Q: What does r²SCAN give for orthorhombic Na$_2$PbI$_4$ (space group Cmmm) ((001) biaxial strain, ε = +2.4%)?
A: The calculated band gap is 3.35 eV.

Q: What does GW (G0W0@r²SCAN) give for orthorhombic Ga$_2$AlN$_3$ (space group C222$_1$)?
A: The calculated band gap is 4.05 eV.
In experiments on Ga2AlN3 (alloy, P63mc), the band gap is 4.09 eV (film, photoluminescence peak).

Task: estimate the r²SCAN+D3(BJ) result for monoclinic NaZrO$_3$ (space group C2/m).
Answer: calculated band gap 3.62 eV

Q: What does r²SCANh give for rhombohedral InGeSbSe$_4$ (space group R3m) (+2.25% shear deformation between [11$\bar{2}$0] and [0001])?
A: The calculated band gap is 0.32 eV.

Task: estimate the PBEsol+DMFT result for tetragonal Mn$_2$InSn (space group P4/mmm) (remark: not the ground state).
Answer: calculated band gap 0.00 eV

Task: estimate the HSE result for tetragonal MgZn$_2$O$_3$ (space group I$\bar{4}$m2) (P = 15 GPa).
Answer: calculated band gap 3.45 eV
In experiments on MgZn2O3 (alloy, P63mc), the band gap is 3.99 eV (film, optical transmission).

Task: estimate the r²SCAN result for bronze-phase TiO$_2$.
Answer: calculated band gap 3.20 eV
When it is measured, the band gap is 3.0 eV (TiO2 (B), n-type).

Q: What does HSE12s give for orthorhombic HfGe (space group Cmcm)?
A: The calculated band gap is 0.00 eV.
In the lab, HfGe (Pnma) shows a band gap of 0 eV (metallic, no gap).